DFT results

orthorhombic ordered Ge₀.₇₅Si₀.₂₅Te (Pmn2₁, #31) | r2SCAN+rVV10 | volume per atom: 26.3 A^3/atom
orthorhombic ZrNb₂C₂ (Immm, #71) | r2SCAN meta-GGA | bulk modulus K: 204 GPa
triclinic Sr₄Ca₃Co₄Sn(PO₄)₈ (P1, #1) | r2SCAN+U | calculated density: 3.99 g cm⁻³ | E_compound − E_competing phases: 35 meV per atom
LiPrW2O8 (P-1) | r2SCAN meta-GGA | volume per atom: 13.1 A^3/atom [expt.: volume 12.93 Å³/atom (diffraction)]
cubic Zr₆Pd₇Ga₁₆ (Fm3̄m, #225) | r2SCAN meta-GGA | enthalpy of formation: -0.63 eV/atom
hexagonal Zr₅CSb₃ (P6₃/mcm, #193) | r2SCAN meta-GGA | calculated density: 7.70 g cm⁻³ | E_compound − E_competing phases: -11 meV per atom | E_coh: 5.74 eV/atom | density of states at the Fermi level: 0.69 per eV per atom
trigonal Nd₃P₂Te (P3̄m1, #164), (101̄3) surface | r2SCAN meta-GGA | specific surface energy: 0.79 J/m2
Cu2B2SeS3 (C2) | r2SCAN+rVV10 | rigidity modulus: 65 GPa | Young's modulus: 164 GPa
trigonal CeCrSbO₆ (P3̄1c, #163) | r2SCAN+U | maximum atomic magnetic moment μ_max: 2.40 μB | saturation magnetization: 0.00 T | energy advantage of parallel spin alignment over the best alternative arrangement: -1 meV per magnetic atom
hexagonal YHf₂B₆ (P6/mmm, #191), (0001) surface | r2SCAN meta-GGA | WF: 3.22 eV
monoclinic Cd₃(PO₄)₂ (P2₁/c, #14), (001) surface | r2SCAN meta-GGA | specific surface energy: 0.61 J/m2
hexagonal CsSc₃Te₄ (P6₃/mmc, #194) | r2SCAN+rVV10, with faces that a learned potential relaxed and DFT didn't | nanoparticle formation energy ΔEf at a size of 5 nm, using slab models relaxed only with a machine-learned interatomic potential: -1.251 eV/atom
orthorhombic SrPtSn (Pnma, #62), (101) surface | r2SCAN meta-GGA | specific surface energy: 0.64 J/m2
Bi4Te3S3 (R3m) | r2SCAN+D4 | volume per atom: 30.6 A^3/atom
orthorhombic YZr₄N₆ (Cmcm, #63), Ir as a dilute alloying solute | r2SCAN meta-GGA | Ir solution energy E_sol: 2.76 eV | solution enthalpy ΔH_sol of Ir at the solid solubility limit: 2.83 eV | relaxation volume of the Ir solute: -5.8 Å³
rhombohedral GdScO₂ (R3̄m, #166), interstitial B atom | r2SCAN meta-GGA (remark: may include the filling of a band) | E_bind (single B interstitial): -2.30 eV